Simulation summary

compound  symmetry  experimental value  method  remark  volume [Å³/atom]
monoclinic SbAsO3  P21/c, no. 14  volume 16.33 Å³/atom (diffraction)  MACE-MPA-0+D3(BJ) (machine-learned potential)  -  16.5
triclinic Cs2KRbIn4O4  P1, no. 1  -  MACE-MPA-0 (machine-learned potential)  -  28.4
orthorhombic W2ReMoSn2  Cmcm, no. 63  -  PBEsol  -  18.2
rhombohedral Al2PSb  R3m, no. 160  -  MACE-MPA-0+D3(BJ) (machine-learned potential)  -  24.1
tetragonal Li2YLuF8  I-4, no. 82  -  PBEsol  -  11.6
Au2Ag  Cmcm  -  EAM (force field)  -  16.8
ZrPdAg  P63/mmc  -  MACE-MPA-0 (machine-learned potential)  -  18.5
orthorhombic BaSrMg2In6  C222, no. 21  -  PBEsol  -  27.9
cubic Cm3CdO4  Pm-3m, no. 221  -  HSEsol  not the ground state  15.0
orthorhombic Sc3GaAl2P6  C222, no. 21  -  r2SCAN  -  20.5
La3Mo2WN6  C2/m  -  SOGGA  -  13.8
orthorhombic NiAg5Au2In16  I222, no. 23  -  SevenNet-l3i5 (machine-learned potential)  -  22.8
rhombohedral BaAu2Sn  R-3m, no. 166  -  PBEsol  -  26.9
orthorhombic Zr5GaCdIn  Ima2, no. 46  -  PET-OMat-S (machine-learned potential)  -  21.8
rhombohedral InAu2Sb  R-3m, no. 166  -  PBEsol  -  22.3
tetragonal KCaP  P4/nmm, no. 129  -  r2SCAN  -  31.4
hexagonal CoCu3  P-6m2, no. 187  -  r2SCAN  -  11.3
monoclinic Au4AgGa  P2/m, no. 10  -  PBEsol  -  16.7
trigonal Mg2GeO4 (magnesium orthogermanate)  P-3m1, no. 164  Mg2GeO4 (Fd-3m): volume 10.01 Å³/atom (diffraction)  SevenNet-0+D3(BJ) (machine-learned potential)  -  11.1
triclinic Cs2Tl2Te2S  P-1, no. 2  -  PET-OMAD-S (machine-learned potential)  -  40.6
monoclinic CsHgBrCl2  P21/m, no. 11  -  r2SCAN  -  37.5
orthorhombic Hf3InP  Cmcm, no. 63  -  HSEsol  -  20.3
V6RhNi  Pm-3  -  HSE12  -  12.7
orthorhombic Nb2O5 (niobium pentoxide)  Pmmn, no. 59  Nb2O5 (C2/c): volume 11.91 Å³/atom (diffraction)  rVV10  -  14.4